Computed values

Hg2SiS4 (space group I-42m) was studied in DFT-r2SCAN, where its cell volume per atom equals 25 Å^3/atom.
Ni₂RhAl₃ (space group P3m1, #156) was studied in DFT-PBEsol, where its cell volume per atom equals 13 Å^3/atom.
Within DFT-PBEsol, TiSi2-type titanium digermanide (+1.5% uniaxial deformation along [010]) is found to have a cell volume per atom of 16 Å^3/atom. In the lab, unstrained TiGe2 (Fddd) shows a volume of 15.97 Å³/atom (diffraction).
Within PET-OMat-S (machine-learned potential), Ba₂SrAl₂SnO₉ (space group P3̄m1, #164) ((0001)-plane biaxial strain: +1.5%) is found to have a cell volume per atom of 13 Å^3/atom.
CeRu₂As₂ (space group I4/mmm, #139) was studied in DFT (LDA), where its cell volume per atom equals 17 Å^3/atom.
Within PET-MAD-S 1.6 (machine-learned potential), B4 magnesium selenide (-2.25% uniaxial deformation along [112̄0]) is found to have a cell volume per atom of 26 Å^3/atom.
CuAg₃Cd₂Ge₂S₂Te₆ (space group P1, #1) was studied in PET-MAD-S 1.6 (machine-learned potential), where its cell volume per atom equals 29 Å^3/atom.
C18H8N4Te2 (space group C2/m) (at 1 GPa) was studied in rVV10, where its cell volume per atom equals 10 Å^3/atom.
Within DFT-PBEsol, Hf4FeCuP2 (space group Pm) (+1% uniaxial strain along [001]) is found to have a cell volume per atom of 16 Å^3/atom.
Within PET-OMAD-S (machine-learned potential), Cs₂K₂Mg₄Sb₃As (space group I4mm, #107) is found to have a cell volume per atom of 32 Å^3/atom.
Within PET-OMat-S (machine-learned potential), MnPt₇Si₂ (space group I4/mmm, #139) (-2% uniaxial deformation along [001]) is found to have a cell volume per atom of 15 Å^3/atom.
Within DFT-PBEsol, Na₂Li₂TiS₂O₂ (space group C2/m, #12) (at 12 gigapascals) is found to have a cell volume per atom of 12 Å^3/atom.
alpha-molybdenum diboride (space group P6/mmm, #191) ((112̄0)-plane biaxial strain: +1.5%) was studied in WC, where its cell volume per atom equals 9 Å^3/atom. In experiments on unstrained MoB2 (P6/mmm), the volume is 8.36 Å³/atom (diffraction).
CsYCdCl₆ (space group P312, #149) was studied in DFT-r2SCAN, where its cell volume per atom equals 35 Å^3/atom.
Within PET-OMat-S+D3(BJ) (machine-learned potential), SiSe2 (space group I4/mcm) is found to have a cell volume per atom of 29 Å^3/atom. In the lab, SiSe2 (Ibam) shows a volume of 28.25 Å³/atom (diffraction).
CaNbNO₂ (space group I4/mcm, #140) was studied in PET-OMat-S (machine-learned potential), where its cell volume per atom equals 13 Å^3/atom.